Calculated properties

At the LDA level, fluorite-type CuAl2 in Fm-3m, No. 225 (-2% (001) biaxial strain) (remark: without LO-TO splitting) shows a top optical phonon of 324 cm⁻¹. At the optB88-vdW level, Rh2O3(III)-type In2O3 (remark: doubtful: it includes the strain energy of another functional's geometry) shows an energy of formation of -1.78 eV per atom. Measurements on In2O3 (Ia-3) find a formation enthalpy of -930.9 kJ/mol (298 K). According to GW (G0W0@PBE), h-MgO in P63/mmc has a calculated smallest direct gap of 5.452 eV. In the lab, MgO (Fm-3m) shows a band gap of 7.8 eV (direct). At the PBE level, HfGeO4 in Cmmm, No. 65 shows a density of 7.743 g/cm³, a mean distance to the nearest neighbour of 1.959 Å, a lattice constant a of 6.564 Å, a lattice constant b of 6.700 Å, a lattice constant c of 3.074 Å and a mean distance from the Ge site to its 6 nearest neighbours of 1.955 Å. According to PET-OMat-S (machine-learned potential), CuSn in P4/nmm, No. 129 (remark: without LO-TO splitting) has a top optical phonon of 168 cm⁻¹. According to rSCAN, Al2Ga3BN6 in Cm, No. 8 has a calculated band gap of 3.61 eV. At the WC level, Pt4GeSi in C2/m, No. 12 (external pressure of 1.5 GPa) shows a calculated band gap of 0.00 eV. At the vdW-DF level, AlIn5P6 in P-4m2, No. 115 (external pressure of 6 GPa) (remark: doubtful: the result may owe much to the strain of another method's geometry) shows a hole mass (harmonic mean over directions) of 0.235 m_e. According to PBE, TiSe2 in Fm-3m, No. 225 (external pressure of 2 GPa) has a net moment of 0.12 μB per atom. At the PBEsol level, FeHfNO in R3m, No. 160 shows a volume of 10.8 Å³ per atom. At the PBEsol level, IrGe in Pnma, No. 62 shows a volume of 15.5 Å³ per atom. In experiments on it, the volume is 15.37 Å³/atom (diffraction). At the LDA level, GaIn2AlO6 in R3, No. 146 shows a density of 6.621 g/cm³, a mean distance to the nearest neighbour of 1.947 Å, a lattice constant a of 5.134 Å, a lattice constant c of 13.92 Å and a mean distance from the Al site to its 6 nearest neighbours of 1.922 Å. At the LDA level, L12 MnNi3 in Pm-3m (-0.75% biaxial strain in the (001) plane) shows a density of states within about 0.2 eV of the Fermi level of 1.040 states/eV per atom, a mean Fermi velocity of 2.603 10⁵ m/s, a spin polarisation near the Fermi level of -2.50 % and a largest spin moment on one atom of 3.406 μB. Experimentally, unstrained MnNi3 (Pm-3m) has an ordered moment of 3.2 μB (for Mn, ordered alloy). At the PBE+D3(BJ) level, In2TeSe in R3m, No. 160 shows a lowest optical phonon at the zone centre (negative if imaginary) of 35.13 cm⁻¹. According to r2SCAN, Nb6CN2 in P-3m1, No. 164 ((0001) biaxial strain, ε_∥ = -3%, ε_⊥ = 0) has an energy relative to the unstrained cell of 46.42 meV/atom and a mean in-plane stress, positive in tension of -19.03 GPa. At the optB88-vdW level, SiO2 in Pccn, No. 56 ((100) biaxial strain, ε_∥ = +3%, ε_⊥ = 0) shows a mean electron mass of 0.54 electron masses. When SiO2 (amorphous) is measured, the electron mass is 0.5 m_e (film, tunnelling effective mass, thermally grown thin oxide, Fowler-Nordheim tunnelling).